{"compound": "Ba2Sr2MoRuO8", "space_group": "Amm2", "system": "-1% (001) biaxial strain", "method": "PBE", "average volume per atom [Å³/atom]": 14.7}
{"compound": "CZTSe (Cu2ZnSnSe4)", "space_group": "Pmm2", "method": "PBE+D3", "remark": "doubtful: it includes the strain energy of another functional's geometry", "energy difference ΔE with respect to the I-42m ordered configuration [meV atom⁻¹]": 27.53}
{"compound": "BaEu2Zr2Te7", "space_group": "Cccm", "method": "PBE+U", "net spin moment [Bohr magnetons per atom]": 1.16}
{"compound": "chalcopyrite CuTlSe2", "system": "+1.5% (001) biaxial strain", "method": "PBEsol", "strain perpendicular to the (001) plane [%]": -2.049}
{"compound": "Sn2S3Se", "space_group": "P3m1", "system": "+1.5% (11-20) biaxial strain", "method": "PBE0@PBE", "calculated lowest direct bandgap [eV]": 2.503}
{"compound": "La2NiZnO6", "space_group": "R-3", "system": "+1.5% uniaxial strain parallel to [0001]", "method": "PBEsol", "average transverse strain [%]": -0.477}
{"compound": "Ag2CuSn", "space_group": "P3m1", "method": "r2SCAN+rVV10", "remark": "doubtful", "mean carrier speed at the Fermi energy [10⁵ m/s]": 9.497}
{"compound": "Na4RuIrO6", "space_group": "C2", "method": "PBE", "net spin moment [Bohr magnetons per atom]": 0.25}
{"compound": "beta-bismuth monoiodide", "system": "+1.5% uniaxial strain parallel to [100]", "method": "r2SCAN+D3(BJ)", "effective mass of electrons [m_e]": 0.21, "measured": "BiI (C2/m): electron mass = 0.15 m_e (2.6e+18 carriers per cm³, in the basal plane, Shubnikov-de Haas cyclotron mass)"}
{"compound": "FeNiO2", "space_group": "C2/m", "method": "PBE", "remark": "doubtful: it includes the strain energy of another functional's geometry", "ΔE_f [eV atom⁻¹]": -0.83}
{"compound": "GeAl2Te4", "space_group": "R-3m", "method": "rev-vdW-DF2", "density of states N(E) averaged over approximately E_F ± 0.2 eV [states/eV per atom]": 0.487}
{"compound": "2H-silicon carbide", "system": "+1.5% (0001) biaxial strain", "method": "Vashishta (force field)", "strain energy [meV atom⁻¹]": 6.141, "half-trace of the in-plane stress tensor (compression negative) [GPa]": 6.264}